Computed values

We ran PBEsol+D3 on orthorhombic ordered Hg0.2Zn0.8Se0.8Te0.2 (space group Imm2, No. 44) (-2.4% biaxial strain in the (001) plane) and found that its directional harmonic mean hole mass ⟨1/m_h*⟩⁻¹ is 0.163 m₀, its ΔE vs. the undeformed cell is 5.594 meV/atom and its average in-plane stress (σ_xx + σ_yy)/2 (tensile > 0) is -1.560 GPa.
When rock salt scandium(III) nitride is calculated with PBEsol, the cell volume per atom is 11.2 A^3/atom. When it is measured, the volume is 11.46 Å³/atom (diffraction).
When monoclinic Li2CdGeO4 (space group C2/m, No. 12) is calculated with PBE+D3(BJ), the directional harmonic mean hole mass ⟨1/m_h*⟩⁻¹ is 1.469 m₀.
When InGaAl3As5 (space group R3m) is calculated with HSEsol, the calculated band gap is 1.04 eV.